rSCAN run on C54 TiSi2 (Fddd), +2.4% uniaxial strain along [100] finished: theoretical band gap = 0.00 eV [experiment: unstrained TiSi2 (Fddd): band gap = 0 eV (a metal, no gap)]
HISS run on tetragonal Ga2N4SnZn (No. 82) finished: theoretical band gap = 2.73 eV
DFT-HSE06 run on tetragonal CuIn2 (No. 129), in the AuIn2 lattice finished: theoretical band gap = 0.00 eV
WC run on cubic TiV4W (No. 216) finished: theoretical band gap = 0.00 eV